Simulation summary

Calculations on delafossite AgAlO2 (space group R-3m) with HSE06+D3(BJ) yield a calculated VBM–CBM gap of 2.15 eV. When it is measured, the optical gap is 3.6 eV (powder, diffuse reflectance).
With rev-vdW-DF2, we obtain for Sn<sub>2</sub>S<sub>3</sub>Se (space group P3m1, no. 156) (under biaxial strain of +0.75% in the (0001) plane) a calculated VBM–CBM gap of 0.53 eV.